Calculated properties

PBE run on ordered PdNiGe₀.₇₅Si₁.₂₅ (space group #6) (remark: doubtful: it includes the strain energy of another functional's geometry) finished: ΔEf = -0.40 eV atom⁻¹
LDA run on MgPbSeTe (space group #156) finished: theoretical band gap = 0.79 eV
PET-OMat-S (machine-learned potential) run on tetragonal V₂ZnO₄, +2.4% uniaxial deformation along [110] finished: atomic volume = 11.3 A^3/atom; vs lab value: unstrained V2ZnO4 (Fd-3m): volume 10.62 Å³/atom (diffraction)
revTPSS run on CoV₃ (space group #223) (remark: doubtful) finished: electronic density of states near the Fermi level (within about 0.2 eV) = 0.722 states/eV per atom